Task: estimate the PET-MAD-S 1.6 (machine-learned potential) result for intermetallic RhPdZnAl [P4mm] (+3% uniaxial strain along [110]) (remark: without LO-TO splitting).
Answer: highest optical phonon frequency at Γ 324 cm-1

Q: What does DFT-HSE06 give for CuAu-ordered InCuS2 [P-4m2]?
A: The cell volume per atom is 21.5 Å3/atom.
In the lab, InCuS2 (I-42d) shows a volume of 21.22 Å³/atom (diffraction).